Computed values

At the r2SCAN level, Zn2SnGeN4 (Pc) shows a volume of 12 A^3/atom.
According to LDA, Nb6PdHg (Pm-3) has a volume of 17 A^3/atom.
At the r2SCAN+rVV10 level, KNa2Nb3O9 (P3c1) shows a volume of 12 A^3/atom.
According to r2SCAN, NaMgBO3 (C2/c) has a volume of 10 A^3/atom. Experiment gives it a volume of 10.02 Å³/atom (295 K, diffraction).
At the HSE06+D3 level, ordered ZrSe1.5S0.5 (Pm) shows a volume of 23 A^3/atom.
At the r2SCAN level, TiVN3 (Cc) shows a volume of 15 A^3/atom.
According to r2SCAN, LiZrPt2 (P4/mmm) has a volume of 16 A^3/atom.
According to r2SCAN, GdZrH4 (P4/mmm) has a volume of 11 A^3/atom.
According to HSE06, pyrite-type OsS2 (Pa-3) has a volume of 15 A^3/atom. As measured, it has a volume of 14.79 Å³/atom (diffraction).
According to vdW-DF-cx, NaBa3S3Br (R3m) has a volume of 33 A^3/atom.
According to r2SCAN+rVV10, alpha-HgI2 (P42/nmc) has a volume of 40 A^3/atom. Experimentally, it has a volume of 39.46 Å³/atom (diffraction).
According to r2SCAN+rVV10, KPdH4 (Cmmm) has a volume of 11 A^3/atom.
According to r2SCAN+rVV10, Ba2Sr4N3H3 (Cm) has a volume of 21 A^3/atom.
According to r2SCAN, LiTiBO4 (I-4) has a volume of 11 A^3/atom.
According to r2SCAN+rVV10, CuCdSb (F-43m) has a volume of 21 A^3/atom.
According to r2SCAN, Sb(SO4)F (Cc) has a volume of 16 A^3/atom.
According to r2SCAN, ScPd3H (Pm-3m) has a volume of 13 A^3/atom.
At the r2SCAN level, Pt4Be3 (I4/mmm) shows a volume of 12 A^3/atom.
At the r2SCAN+rVV10 level, Tl4Ba3S5 (P-3m1) shows a volume of 31 A^3/atom.
According to HSE06, CdHfF6 (Fm-3m) has a volume of 19 A^3/atom.
According to r2SCAN, CaRh2Si2 (I4/mmm) has a volume of 17 A^3/atom.
According to r2SCAN+rVV10, CsGeTaS5 (P1) has a volume of 26 A^3/atom.
According to r2SCAN+rVV10, Sr2PbSe2S (Imm2) has a volume of 29 A^3/atom.
At the r2SCAN level, HoCu3I6 (Pmn21) shows a volume of 34 A^3/atom.
According to r2SCAN+rVV10, Li2RhSb (F-43m) has a volume of 15 A^3/atom.
At the r2SCAN+rVV10 level, AgAlI4 (I-4) shows a volume of 38 A^3/atom.
At the r2SCAN level, Na5Li4Ta3S12 (Pmn21) shows a volume of 25 A^3/atom.
At the r2SCAN level, Ru3Al2 (I4/mmm) shows a volume of 13 A^3/atom.
At the r2SCAN level, Sr3TlAs3 (Cm) shows a volume of 30 A^3/atom.
At the PBE0 level, wurtzite boron phosphide shows a volume of 12 A^3/atom. In experiments on BP (F-43m), the volume is 11.68 Å³/atom (diffraction).
At the PBEsol level, LiGa2Al (P4/mmm) shows a volume of 16 A^3/atom.
According to r2SCAN, LuAlF6 (Fm-3m) has a volume of 15 A^3/atom.